Simulation summary

crystal	symmetry	case	functional	remark	result	observed
orthorhombic B2CoPd	Pmn21	-	MS2	-	density of states within about 0.2 eV of the Fermi level 0.423 states/eV per atom	-
trigonal Hf2S2SeTe	P3m1	-	optB88-vdW	-	density of states within about 0.4 eV of the Fermi level 0.124 states/eV per atom	-
InBi	Pmmn	-3% biaxial strain in the (001) plane	DFT-PBEsol	-	volume 28.5 Å³/atom	unstrained InBi (P4/nmm): volume 29.88 Å³/atom (diffraction)
trigonal Al3Ga2In3N8	P3m1	uniaxial [11-20] strain of -2.4%	DFT-PBE	-	volume 12.7 Å³/atom	-
hexagonal Hf2P	P-62m	-	SevenNet-0 (machine-learned potential)	-	lowest optical phonon at the zone centre (negative if imaginary) 52.07 cm⁻¹	-
monoclinic AsGa4P3	Pm	-	DFT-PBEsol	-	shear modulus (Hill average) 49.95 GPa; Young's modulus (Hill average) 124.3 GPa; Poisson's ratio (Hill average) 0.244; Vickers hardness (empirical estimate) 7.543 GPa; longitudinal speed of sound in a polycrystal 5.737 km/s	-
alpha-OSn	-	-	PBE+D3(BJ)	without LO-TO splitting	highest zone-center phonon frequency 451 cm-1	-
tetragonal CaGe2Pd2	I4/mmm	at 8 GPa	DFT-r2SCAN	-	volume 17.5 Å³/atom	-